Computed values

La$_2$AsSe in No. 123, S replacing Se (S$_{Se}$), 1/8 substitution
functional: HSE
remark: doubtful: it includes the strain energy of another functional's geometry
energy of substitution: -0.2 eV

LiLa$_2$CuO$_2$S$_2$ in No. 115, Mg replacing Cu (Mg$_{Cu}$), 1/4 substitution
functional: HSE
theoretical largest gap near E$_F$: 3.134 eV
theoretical gap between the highest occupied and lowest unoccupied levels: 0.000 eV

CoPdSi in No. 129
functional: DFT-LDA
average DOS within approximately ±0.4 eV of the Fermi level: 0.865 states/eV per atom

GaS (gallium monosulfide) in No. 140
functional: GGA-PBEsol
cell volume per atom: 20 Å³/atom
observed: GaS (P63/mmc): volume = 21.57 Å³/atom (diffraction)

β-MoGe2 in I4/mmm, W substituting for Ge, 1 in 18
functional: PET-OMat-S (machine-learned potential)
energy of substitution: 1.9 eV

FeCoGa in No. 107
functional: HSE
average DOS within approximately ±0.4 eV of the Fermi level: 0.360 states/eV per atom
spin polarisation near the Fermi level: -50.16 %
largest atomic spin magnetic moment: 3.034 μB

Mg$_4$Au$_3$Bi in No. 166, neutral Au vacancy defect (Vac$_{Au}$) (7-fold site), 32-atom supercell, elemental reference states
functional: GGA-PBEsol
formation energy E$_f$: 0.9 eV

BaSrNi$_4$Zn$_6$ in No. 38
functional: SevenNet-l3i5 (machine-learned potential)
bulk elastic modulus: 75 GPa